Calculated properties

alpha-cristobalite SiO$_2$, +1.2% uniaxial deformation along [100] by r²SCAN -> V/N 14.6 Å³/atom; vs experiment: unstrained SiO2 (P41212): volume 14.11 Å³/atom (10 K, diffraction)
NbFeSb [F-43m] by LDA -> V/N 16.9 Å³/atom
KNaMnSb [P21/m] by PBE -> V/N 32.4 Å³/atom
ordered GaP$_{0.4}$As$_{0.6}$ [I$\bar{4}$m2], (001)-plane biaxial strain: -0.8% by PBE -> V/N 22.5 Å³/atom